DFT results

At the DFT-PBEsol level, TaNb3S8 (Cmmm, No. 65) shows a lowest optical phonon at the zone centre (negative if imaginary) of 48.94 cm⁻¹.
According to GLLB-SC, Ge3N4 (I-43d) has a calculated band gap of 3.29 eV.
At the GFN1-xTB (tight binding) level, SiGe (I-4m2, No. 119) (uniaxial strain ε = +1% along [110]) shows an energy relative to the unstrained cell of 0.581 meV/atom and a uniaxial stress, positive in tension of 0.822 GPa.
At the PBE+D3 level, Li3Au (Fm-3m, No. 225) shows a lowest optical phonon at the zone centre (negative if imaginary) of 204.4 cm⁻¹.
At the MS2 level, SnCdSe2 (P4/mmm) (+1.2% uniaxial strain along [001]) shows a volume of 24.7 Å³/atom.
At the rev-vdW-DF2 level, Zr4Se3S (Pm-3m, No. 221) shows an energy of formation of -1.17 eV/atom.
At the PBE+D3(BJ) level, TaWS4 (P-6m2) (+3% biaxial strain in the (0001) plane) shows a volume of 19.1 Å³/atom.
At the PBE+U level, GdMn4Zn8 (I4/mmm) shows a largest spin moment on one atom of 7.080 μB.
According to DFT-r2SCAN, YIn4N5 (I4/m, No. 87) ((001)-plane biaxial strain: +1.5%) has a volume of 13.3 Å³/atom.
At the DFT-PBEsol level, Ge2BiSbTe5 (Cm) (-2.25% biaxial strain in the (001) plane, other dimensions held) shows an energy relative to the unstrained cell of 11.48 meV/atom and a mean in-plane stress, positive in tension of -2.765 GPa.
According to DFT-PBEsol, SnGeSi2O8 (Imm2, No. 44) (at 15 GPa) has a volume of 8.9 Å³/atom.
At the LDA (VWN) level, boron nitride (BN) (Fmm2, No. 42) (remark: doubtful: it includes the strain energy of another functional's geometry) shows an energy relative to the P-6m2 structure of 2.12 meV/atom.
According to DFT-PBE, Nb9Fe4Ge (I4/mcm, No. 140) has an energy of formation of -0.14 eV/atom.
At the DFT-r2SCAN level, Ba2TiSnO6 (P4/mmm, No. 123) ((110)-plane biaxial strain: +1%) shows a lattice constant a of 5.754 Å, a lattice constant c of 4.119 Å, a density of 6.542 g/cm³, a mean distance to the nearest neighbour of 2.183 Å, a shortest distance from Ti to its first shell of neighbours of 1.965 Å and a longest distance from Ti to its first shell of neighbours of 2.060 Å.
At the DFT (LDA) level, SrHfFe2Ga10 (Pmmm, No. 47) shows a volume of 16.2 Å³/atom.
According to DFT-PBE, Ag2ZnSnH8 (P3m1, No. 156) has a volume of 15.4 Å³/atom.
At the MACE-MPA-0 (machine-learned potential) level, Sn4ZnSe5 (I4/mmm, No. 139) (at 6 GPa) shows a volume of 23.8 Å³/atom.
At the DFT-PBE level, ZrCuSi2 (P4/nmm, No. 129) ((001)-plane biaxial strain: -3%) shows a lattice constant a of 3.598 Å, a lattice constant c of 9.378 Å, a density of 5.769 g/cm³, a mean distance to the nearest neighbour of 2.513 Å, a shortest distance from Zr to its first shell of neighbours of 2.710 Å and a longest distance from Zr to its first shell of neighbours of 3.097 Å.
At the PET-OMat-S (machine-learned potential) level, Pb2WMoO8 (I-4, No. 82) shows a volume of 15.6 Å³/atom.
At the DFT-PBE level, Cd2Bi (P6/mmm, No. 191) shows a lowest optical phonon at the zone centre (negative if imaginary) of -38.64 cm⁻¹.
According to GFN1-xTB (tight binding), Ge3Si5 (Cm, No. 8) (uniaxial strain ε = -0.75% along [100]) has an energy relative to the unstrained cell of 0.511 meV/atom and a uniaxial stress, positive in tension of -0.956 GPa.
As measured, CuSe (α, P63/mmc) has a formation enthalpy of -39.5 kJ/mol (298.15 K, direct synthesis calorimetry). At the r²SCAN+D4 level, cupric selenide (CuSe) (P4/nmm, No. 129) (remark: doubtful: it includes the strain energy of another functional's geometry) shows an energy of formation of -0.12 eV/atom.
In experiments on unstrained BaMnSb2 (I4/mmm), the volume is 31.22 Å³/atom (diffraction). According to DFT-PBEsol, BaMnSb2 (I4/mmm) (+2.4% biaxial strain in the (100) plane) has a volume of 29.6 Å³/atom.
At the PBE+U level, V3Pb2O9 (Cc, No. 9) shows a lattice constant a of 7.781 Å, a lattice constant b of 16.63 Å, a lattice constant c of 7.206 Å and a β of the conventional cell of 119.8 °.